Simulation summary

CdHgSSe (P3m1) by HSE06 hybrid DFT => theoretical band gap Eg 0.70 eV
Bi2Sb2S3Te3 (C2/m, monoclinic), sheet, thickness 1 layer by optB88-vdW => theoretical band gap Eg 0.72 eV
baddeleyite-type NbNO (P21/c), (010) surface, 10.0 Å film by HSE06@PBE => theoretical band gap Eg 1.91 eV; vs measured: NbNO (P21/c): optical gap 2.1 eV (at an unstated temperature, on a film)
Ga3AlP2As2 (R3m, rhombohedral), (11-20) facet, 5.9 Å thick film by GGA-PBEsol => theoretical band gap Eg 0.24 eV